First-principles data

Task: estimate the PET-OMAD-S (machine-learned potential) result for ordered Sn₀.₂₅Si₀.₂₅Ge₀.₅ (space group P4̄m2, no. 115).
Answer: volume per atom 25 Å3/atom

Q: What does r2SCAN+rVV10 give for La3LuS4 (space group Pm-3m)?
A: The volume per atom is 24 Å3/atom.

Q: What does DFT-PBEsol give for Ga2AlAs3 (space group Imm2)?
A: The volume per atom is 23 Å3/atom.

Task: estimate the DFT-r2SCAN result for ScCuS2 (space group P3m1).
Answer: volume per atom 18 Å3/atom
Experimentally, it has a volume of 18.40 Å³/atom (diffraction).

Task: estimate the PET-OMAD-S+D3(BJ) (machine-learned potential) result for zircon-type LuVO₄.
Answer: volume per atom 13 Å3/atom
Measurements on LuVO4 (I41/amd) find a volume of 12.80 Å³/atom (298 K, diffraction).

Q: What does LAK give for AlB₂N₂P (space group P3m1, no. 156) (+0.75% biaxial strain in the (0001) plane)?
A: The volume per atom is 10 Å3/atom.

Q: What does MACE-MPA-0 (machine-learned potential) give for HfZrGeSi (space group P4/mmm, no. 123)?
A: The volume per atom is 20 Å3/atom.

Task: estimate the revPBE+D3(BJ) result for antifluorite Rb2S (space group Fm-3m) (at 6 GPa).
Answer: volume per atom 32 Å3/atom
When Rb2S (Fm-3m) at ambient pressure is measured, the volume is 37.31 Å³/atom (diffraction).

Task: estimate the DFT-PBEsol result for AuCu3-type YSn₃ (space group Pm3̄m, no. 221).
Answer: volume per atom 25 Å3/atom

Task: estimate the PET-OMat-S (machine-learned potential) result for TaTiC₂ (space group R3m, no. 160).
Answer: volume per atom 14 Å3/atom

Task: estimate the DFT-PBE result for WMoC (space group R3m, no. 160).
Answer: volume per atom 12 Å3/atom

Task: estimate the PET-OMAD-S (machine-learned potential) result for TiAl3-type InPd₃.
Answer: volume per atom 16 Å3/atom

Task: estimate the DFT-r2SCAN result for Hf₂ZrCN₂ (space group P3m1, no. 156).
Answer: volume per atom 12 Å3/atom

Task: estimate the DFT-PBEsol result for MoCu (space group P4/nmm).
Answer: volume per atom 14 Å3/atom

Q: What does DFT-PBE give for InScAl2N4 (space group R-3m)?
A: The volume per atom is 10 Å3/atom.

Task: estimate the DFT-r2SCAN result for zinc-blende AlAs (space group F4̄3m, no. 216) (+0.5% uniaxial strain along [001]).
Answer: volume per atom 23 Å3/atom
Experimentally, unstrained AlAs (F-43m) has a volume of 22.67 Å³/atom (diffraction).